According to PBE+D3(BJ), VTaSe₄ (P6̄m2, #187) (ε_biax = -2% in the (0001) plane) has an a-axis length of 3.300 Å, a lattice parameter c of 12.57 Å, a calculated density of 7.671 g/cm^3, an average nearest-neighbor distance ⟨dNN⟩ of 2.527 Å, a distance from vanadium to the closest atom in its first coordination shell of 2.482 Å and a maximum first-shell V–neighbour separation r_max of 2.482 Å.
According to DFT-PBEsol, Sr2GeMnO6 (P-3m1) (at 4.5 GPa) (remark: not the ground state) has an a-axis length of 5.350 Å, a lattice parameter c of 4.774 Å, a calculated density of 5.597 g/cm^3, an average nearest-neighbor distance ⟨dNN⟩ of 2.046 Å, a distance from manganese to the closest atom in its first coordination shell of 1.888 Å and a maximum first-shell Mn–neighbour separation r_max of 1.888 Å.
At the DFT-PBEsol level, Mo2Ni3Ag3 (Pm) shows an a-axis length of 4.769 Å, a cell length b of 4.355 Å, a lattice parameter c of 5.367 Å, a calculated density of 10.31 g/cm^3, an average nearest-neighbor distance ⟨dNN⟩ of 2.529 Å and a β angle of the conventional unit cell of 91.21 degrees.
According to rev-vdW-DF2, Hf₂TiSe₆ (P3̄m1, #164) has an a-axis length of 3.671 Å, a lattice parameter c of 18.29 Å, a calculated density of 6.837 g/cm^3 and an average nearest-neighbor distance ⟨dNN⟩ of 2.637 Å.
According to DFT-PBE, Si₃C₂ (Cm, #8) (uniaxial strain ∥ [010]: -0.8%) has an a-axis length of 18.14 Å, a cell length b of 2.896 Å, a lattice parameter c of 4.697 Å, a calculated density of 3.013 g/cm^3, an average nearest-neighbor distance ⟨dNN⟩ of 1.855 Å and a distance from silicon to the closest atom in its first coordination shell of 1.844 Å.
According to DFT-r2SCAN, ZnCdGeSiO₆ (R3, #146) (uniaxial strain ∥ [0001]: +3%) has an a-axis length of 4.937 Å, a lattice parameter c of 14.85 Å, a calculated density of 5.951 g/cm^3, an average nearest-neighbor distance ⟨dNN⟩ of 1.863 Å, a distance from germanium to the closest atom in its first coordination shell of 1.850 Å and a maximum first-shell Ge–neighbour separation r_max of 1.962 Å.
At the DFT-PBEsol level, Ti2SiGe (C2/m) shows an a-axis length of 8.386 Å, a cell length b of 3.627 Å, a lattice parameter c of 4.382 Å, a calculated density of 5.473 g/cm^3, an average nearest-neighbor distance ⟨dNN⟩ of 2.603 Å and a β angle of the conventional unit cell of 116.6 degrees.
At the DFT-PBE level, ZnSiN₂ (P6̄m2, #187) shows an a-axis length of 3.347 Å, a lattice parameter c of 4.265 Å, a calculated density of 4.875 g/cm^3 and an average nearest-neighbor distance ⟨dNN⟩ of 1.932 Å.
According to DFT-PBE, CrMn₃Ge₄ (R3, #146) (uniaxial strain ∥ [0001]: -2.4%) has an a-axis length of 6.791 Å, a lattice parameter c of 8.058 Å, a calculated density of 7.854 g/cm^3, an average nearest-neighbor distance ⟨dNN⟩ of 2.418 Å, a distance from chromium to the closest atom in its first coordination shell of 2.391 Å and a maximum first-shell Cr–neighbour separation r_max of 2.912 Å.
At the DFT-PBE level, Fe₂CoNi (Amm2, #38) shows an a-axis length of 6.700 Å, a cell length b of 3.694 Å, a lattice parameter c of 11.06 Å, a calculated density of 8.343 g/cm^3 and an average nearest-neighbor distance ⟨dNN⟩ of 2.478 Å.
According to DFT-PBE, InGa₃AlN₅ (Cm, #8) (uniaxial strain ∥ [100]: +1%) has an a-axis length of 10.95 Å, a cell length b of 3.254 Å, a lattice parameter c of 8.014 Å, a calculated density of 5.655 g/cm^3, an average nearest-neighbor distance ⟨dNN⟩ of 1.964 Å and a distance from nitrogen to the closest atom in its first coordination shell of 1.894 Å.
At the DFT-PBEsol level, a free-standing 2D crystal of ZrSnSe₄ (uniaxially strained in-plane by +2%, normal to a shortest lattice vector) shows an a-axis length of 3.694 Å, a cell length b of 6.833 Å, an average nearest-neighbor distance ⟨dNN⟩ of 2.684 Å, a thickness excluding van der Waals radii of 3.173 Å, a distance from zirconium to the closest atom in its first coordination shell of 2.674 Å and a maximum first-shell Zr–neighbour separation r_max of 2.733 Å.
According to DFT-PBE, TiTa (Cmmm, #65) has an a-axis length of 3.285 Å, a cell length b of 4.640 Å, a lattice parameter c of 4.636 Å, a calculated density of 10.75 g/cm^3, an average nearest-neighbor distance ⟨dNN⟩ of 2.841 Å and a distance from titanium to the closest atom in its first coordination shell of 2.841 Å.
As measured, MoN (hexagonal) at ambient pressure has a density of 9.18 g/cm³ (theoretical density). According to DFT-PBE, NiAs-type MoN (under 10 GPa pressure) has an a-axis length of 2.830 Å, a lattice parameter c of 5.656 Å, a calculated density of 9.308 g/cm^3, an average nearest-neighbor distance ⟨dNN⟩ of 2.161 Å and a shortest distance between molybdenum and a neighbouring atom of 2.161 Å.
Experiment gives Li2ZrO3 (C2/c) a = 5.427, b = 9.031, c = 5.423 Å (powder X-ray diffraction, on the paper's own axes). Experiment gives unstrained Li2ZrO3 (C2/c) a density of 4150 kg/m³ (298 K, theoretical density). According to DFT-PBE, m-Li₂ZrO₃ (ε_biax = -1% in the (001) plane) has an a-axis length of 5.400 Å, a cell length b of 8.985 Å, a lattice parameter c of 5.454 Å, a calculated density of 4.150 g/cm^3, an average nearest-neighbor distance ⟨dNN⟩ of 2.077 Å and a distance from lithium to the closest atom in its first coordination shell of 2.053 Å.
At the rev-vdW-DF2 level, WNbSe₂Te₂ (P3m1, #156) (ε_biax = +1.6% in the (0001) plane) shows an a-axis length of 3.551 Å, a lattice parameter c of 26.73 Å, a calculated density of 7.848 g/cm^3, an average nearest-neighbor distance ⟨dNN⟩ of 2.672 Å, a distance from selenium to the closest atom in its first coordination shell of 2.584 Å and a maximum first-shell Se–neighbour separation r_max of 2.630 Å.